DFT results

A neutral Ti-site vacancy (VTi) in GeTiO<sub>4</sub> (Cmmm) (24-atom cell) was studied in DFT (PBEsol), where its avg. 1NN radial relaxation around the defect (+ outward, − inward) equals 0.114 Å and its greatest distance moved by any host atom equals 0.181 Å.
Within DFT (r2SCAN), a Te-for-I substitution (TeI) in a sheet of ZrPI (25% Te) (remark: doubtful) is found to have an electron work function of 6.63 eV.
Sb2SeSI2 (Pmc21) was studied in r2SCAN+rVV10, where its m<sub>e</sub>* equals 0.33 m₀.
In9Al2GaSe12 (P31m) was studied in vdW-DF2, where its m<sub>e</sub>* equals 0.09 m₀.
Within HSE06@PBE, the (110) surface of NbNO (I41md) (5.6 Å film) is found to have a theoretical band gap E<sub>g</sub> of 3.33 eV. In the lab, NbNO (P21/c) shows a band gap of 2.1 eV (film).
Within DFT (PBEsol), a (010)-oriented film of vanadium pentoxide (V<sub>2</sub>O<sub>5</sub>) (about 12 Å thick, with S for the outermost O) is found to have an E<sub>vac</sub> − E<sub>CBM</sub> of 5.58 eV.
Within DFT (PBE), a S-for-N substitution (SN) in w-boron nitride (1 in 18) (remark: doubtful) is found to have a total spin moment per cell of 0.312 Bohr magnetons and a highest spin moment of any atom of 0.027 Bohr magnetons.
Within DFT (LDA), GePb3C3Sn (Pmm2) is found to have an electronic DOS in a window of about ±0.4 eV centered on the Fermi energy of 0.134 states/eV per atom.
Within DFT (PBE), WMoCuAl<sub>5</sub> (Cmmm) (under +1.5% of biaxial strain in the (110) plane (on the ordered crystal's own axes)) is found to have an electronic DOS in a window of about ±0.4 eV centered on the Fermi energy of 0.191 states/eV per atom.
Within DFT (PBE), GaAlSbAs (Cm) is found to have a theoretical band gap E<sub>g</sub> of 0.41 eV.
A Ga-for-Sn substitution (GaSn) in cadmium tin arsenide (CdSnAs<sub>2</sub>) (R-3m) (1 in 7) was studied in optB88-vdW (remark: doubtful: it includes the strain energy of another functional's geometry), where its energy of substitution equals 0.08 eV.
The (001) surface of rock-salt HfN (Fm-3m) (9.0 Å film) was studied in DFT (PBEsol), where its electronic DOS in a window of about ±0.2 eV centered on the Fermi energy equals 0.438 states/eV per atom.
Within DFT (r2SCAN), a Mn-for-Zr substitution (MnZr) (site 1 of 2) in HfZr<sub>2</sub>TiSi<sub>4</sub> (Pm) (1 in 8) is found to have an electronic DOS in a window of about ±0.4 eV centered on the Fermi energy of 0.343 states/eV per atom, a DOS spin polarization near E<sub>F</sub> of 8.15 %, a total spin moment per cell of 3.279 Bohr magnetons and a highest spin moment of any atom of 3.469 Bohr magnetons.
A neutral Nb vacancy in a sheet of NbS2 (36-atom cell) was studied in DFT (r2SCAN), where its electronic DOS in a window of about ±0.4 eV centered on the Fermi energy equals 0.562 states/eV per atom.
The (11-20) surface of CdHgZn3S5 (R3m) (3.9 Å film) was studied in DFT (PBE) (remark: doubtful: it includes the strain energy of another functional's geometry), where its specific surface energy equals 0.29 J m⁻².
Within DFT (PBEsol), CdGa2S4 (Ama2) is found to have a formation energy from the elements of -0.66 eV atom⁻¹.
A Se-for-Sb substitution (SeSb) in Al<sub>4</sub>P<sub>2</sub>AsSb (R3m) (1 in 4) was studied in r2SCAN+D3(BJ)-ATM (remark: doubtful), where its total spin moment per cell equals 0.234 Bohr magnetons and its highest spin moment of any atom equals 0.015 Bohr magnetons.
ZrTiC<sub>2</sub> (R-3m) was studied in PET-OMAD-S (machine-learned potential), where its atomic volume equals 11.3 Å3/atom.
A (10-10) slab of α-sodium disulfide (11.0 Å film) was studied in PBE0@PBE, where its theoretical band gap E<sub>g</sub> equals 2.15 eV.
Within DFT (PBEsol), Fe<sub>2</sub>TeS<sub>3</sub> (Pm) is found to have a mean separation ⟨d⟩ between tellurium and its 3 closest neighbors of 2.415 Å and a mean separation ⟨d⟩ between sulfur and its 3 closest neighbors of 2.249 Å.
Within DFT (PBEsol), the (010) surface of Na2CuF4 (P21/c) (4.6 Å film) is found to have an E<sub>vac</sub> − E<sub>CBM</sub> of 4.33 eV.
Within GLLB-SC, a (110) slab of 3C-silicon carbide (9.2 Å film, hydrogen-capped) is found to have a theoretical band gap E<sub>g</sub> of 3.47 eV. In the lab, bulk SiC (β (cubic, 3C), F-43m) shows a band gap of 2.3 eV.
Within DFT (PBE), the (010) surface of TiO2-II (Pbcn) (8.2 Å film) is found to have an E<sub>vac</sub> − E<sub>CBM</sub> of 4.51 eV. Experimentally, TiO2 (phase not stated) has an electron affinity of 4 eV.
A (100) slab of B31 manganese phosphide (7.8 Å film) was studied in DFT (PBE), where its magnetization M equals 1.03 Bohr magnetons per atom.